We ran BLYP on a (11-20) slab of rhombohedral MgCN2 (magnesium cyanamide) (R-3m) (8.2-Å-thick slab) and found that its ionization potential (IP) is 5.1 eV.
When the (100) surface of Cs2VF4 (I4/mmm) (10.6 Å film) is calculated with HSE06 (remark: not the ground state), the ionization potential (IP) is 2.6 eV.
We ran HSE06 on trigonal SrLi2Se2(11-20) (P-3m1) (10.7-Å-thick slab) and found that its ionization potential (IP) is 5.4 eV.
When trigonal AlInSrGe2(11-20) (P3m1) (8.7-Å-thick slab) is calculated with HSE12s, the ionization potential (IP) is 3.7 eV.
We ran vdW-DF3-opt1 on a 2D slab of rhombohedral VSe2H (R3m) (3-layer) and found that its ionization potential (IP) is 5.7 eV.
We ran PBEsol on monoclinic PbCdAsP(010) (Cc) (12.9-Å-thick slab) and found that its ionization potential (IP) is 4.9 eV.
When a 2D slab of orthorhombic AlGaSe3 (Cmc21) (1-layer) is calculated with TASK, the ionization potential (IP) is 6.5 eV.
When monoclinic Zn2CaRb2Se4(010) (C2/m) (4.1-Å-thick slab) is calculated with HSE06, the ionization potential (IP) is 5.0 eV.
We ran HSE12 on the (110) surface of CoAsO4 (Imma) (6.0 Å film) and found that its ionization potential (IP) is 8.2 eV.
We ran HSE12s on the Se_Te⁰ defect in a sheet of ordered MoSe1.5Te0.5 (supercell of 36 atoms) (remark: doubtful) and found that its ionization potential (IP) is 5.9 eV.
We ran PBEsol on tetragonal InKTe2(100) (I4/mcm) (17.1-Å-thick slab) and found that its ionization potential (IP) is 5.4 eV.
When orthorhombic BiCaO2I(110) (Cmcm) (20.9-Å-thick slab) is calculated with HSE12, the ionization potential (IP) is 6.2 eV.
When orthorhombic CsHO(100) (Pnma) (4.4-Å-thick slab) is calculated with r2SCAN, the ionization potential (IP) is 3.8 eV.
When rhombohedral LaBaNO(11-20) (R3m) (9.4-Å-thick slab) is calculated with vdW-DF, the ionization potential (IP) is 1.7 eV.
We ran r2SCAN+rVV10 on a 2D slab of monoclinic Pt2SSe2Te (P21) (1-layer) (remark: doubtful) and found that its ionization potential (IP) is 5.8 eV.
When Sn substituting for Pb in a sheet of PbI2 (1 in 12) is calculated with HSE06, the ionization potential (IP) is 6.6 eV.
When a slab cut parallel to the (100) plane of NiSiSe (roughly 8 Å in thickness, outermost Se sites occupied by Te) is calculated with optB88-vdW, the ionization potential (IP) is 4.5 eV.
We ran PBEsol on the (101) surface of NiAlNO (P4/nmm) (6.3 Å film) and found that its ionization potential (IP) is 4.5 eV.
We ran HISS on monoclinic Pb5S2SeTe2(010) (C2/m) (4.4-Å-thick slab) and found that its ionization potential (IP) is 5.2 eV.
When a sheet of InGaSe3 (C2/m) (2 layers) is calculated with rVV10, the ionization potential (IP) is 6.0 eV.
We ran r2SCAN on the V_F⁰ defect (site 1 of 3) in a sheet of Ge2SnF8 (supercell of 33 atoms) (remark: doubtful) and found that its ionization potential (IP) is 6.2 eV.
We ran optB88-vdW on a (100) slab of orthorhombic ZnO (zinc(II) oxide) (Pbca) (8.2-Å-thick slab) and found that its ionization potential (IP) is 5.7 eV. Experiment gives ZnO (P63mc) an ionisation energy of 7.3 eV (n-type, photoelectric emission).
When monoclinic Cd3Mg2S2Se3(010) (Cm) (8.4-Å-thick slab) is calculated with MS-B86bl, the ionization potential (IP) is 6.0 eV.
We ran LDA on monoclinic AgScF4(010) (P21/c) (7.8-Å-thick slab) and found that its ionization potential (IP) is 6.8 eV.
We ran HSE03 on tetragonal VRb2F2Br4(101) (I4/mmm) (11.6-Å-thick slab) and found that its ionization potential (IP) is 6.9 eV.
We ran HISS on a slab cut parallel to the (010) plane of SiS2 (silicon disulfide) (roughly 12 Å in thickness, outermost S sites occupied by Te) and found that its ionization potential (IP) is 6.6 eV.
We ran LDA on triclinic NiY6Br10(001) (P-1) (8.3-Å-thick slab) and found that its ionization potential (IP) is 4.4 eV.
When the (110) surface of CsRb4Br5 (I4/mmm) (13.9 Å film) is calculated with PBEsol, the ionization potential (IP) is 5.7 eV.
We ran r2SCAN+D3(BJ) on a sheet of SbSeCl (P63mc) (2 layers) (remark: doubtful) and found that its ionization potential (IP) is 6.8 eV.
We ran r2SCAN+rVV10 on a sheet of InSbSe (remark: doubtful) and found that its ionization potential (IP) is 5.4 eV.
We ran r2SCAN+D3(BJ) on a 2D slab of rhombohedral SnZrHfSe6 (R3) (1-layer) and found that its ionization potential (IP) is 6.2 eV.
We ran PBEsol on α-PbO2-type titania(110) (10.5-Å-thick slab) and found that its ionization potential (IP) is 7.3 eV. Experimentally, TiO2 (P42/mnm) has an ionisation energy of 7.67 eV (single crystal, (110) face, UPS work function plus XPS valence-band edge).